SnGeSSe (space group Pmc21), sheet, 2 layers; HSE06@PBE; calculated E_gap: 1.34 eV
TiZrC2(110) surface (space group P4/mmm), 11.4 Å thick film; DFT-PBE; calculated E_gap: 0.00 eV
ReAg2Cl6 (space group R-3), two-dimensional (2D) nanosheet, 2L; HSE06@PBE; calculated E_gap: 2.45 eV
GaAlO3 (space group Cm); DFT (LDA); calculated E_gap: 3.42 eV; vs experiment: GaAlO3 (alloy, R-3c): band gap 6.45 eV (film, XPS energy-loss onset)
diamond (carbon), (110) slab, d_slab = 3.8 Å, hydrogen termination; HSE06@PBE; calculated E_gap: 3.58 eV; vs experiment: bulk C (diamond, Fd-3m): band gap 5.47 eV
alpha-tungsten diphosphide(100) surface, 11.2 Å thick film; DFT-PBE; calculated E_gap: 0.00 eV; vs experiment: bulk WP2 (Cmc21): band gap 0 eV (a metal, no gap)
GeSn3O8 (space group P2/m); PBE+D3; calculated E_gap: 0.38 eV
cubic perovskite strontium zirconate; HSE06@PBE; calculated E_gap: 5.17 eV
ScNbSi4(010) surface (space group Amm2), 7.3 Å thick film; DFT-PBE; calculated E_gap: 0.00 eV
nickel disilicide (space group Fm-3m); LDA (VWN); calculated E_gap: 0.00 eV
CdI2-type nickel dioxide; DFT-HSE06; calculated E_gap: 2.18 eV
Ge2SiH, two-dimensional (2D) nanosheet; DFT-HSE06; calculated E_gap: 1.65 eV